2H-WS₂ [#194] by DFT (LDA) → average volume per atom 17 Å3/atom; vs measured: volume = 17.68 Å³/atom (diffraction)
beta-Si₃N₄, input structure in space group P63/m by DFT (PBEsol) → ρ 3.176 g cm⁻³, avg. NN distance rNN 1.737 Å, cell parameter a 7.628 Å, unit cell dimension c 2.912 Å, shortest interatomic distance involving Si 1.734 Å; vs measured: density = 3.187 g/cm³ (β, X-ray density), a = 7.608, c = 2.911 Å (β)
1T-PtSe₂ [#164], -2.25% (0001) biaxial strain by DFT (LDA) (remark: without LO-TO splitting) → highest Γ-point phonon frequency 228 1/cm
graphite (C) [P63/mmc], +3% biaxial strain in the (0001) plane by r²SCAN+rVV10 → energy difference ΔE with respect to the unstrained lattice 58.79 meV per atom, average in-plane stress (tensile positive) 33.50 GPa
Zr-Sn compound Zr₃Sn [#225], +3% uniaxial strain parallel to [111] by DFT (r2SCAN) → DOS within ~0.2 eV of EF 1.516 states/eV per atom, mean Fermi speed 2.161 10⁵ m/s, energy difference ΔE with respect to the unstrained lattice 7.605 meV per atom, axial stress under uniaxial loading (tensile positive) 3.683 GPa
Co-Ni-Al compound CoNi₆Al [#123] by MACE-MPA-0 (machine-learned potential) → formation energy per atom -0.2 eV atom⁻¹
ordered Ge₁.₅Si₁.₅N₄ [#6], -2.25% uniaxial strain parallel to [010] by DFT (PBEsol) → theoretical minimum vertical band gap 3.329 eV
ordered Sn₁.₅Ge₁.₅N₄ [#5], +1% uniaxial strain parallel to [100] by DFT (r2SCAN) → cell parameter a 10.12 Å, lattice parameter b 7.144 Å, unit cell dimension c 7.039 Å, ρ 6.210 g cm⁻³, avg. NN distance rNN 1.889 Å, shortest Sn nearest-neighbour distance 2.016 Å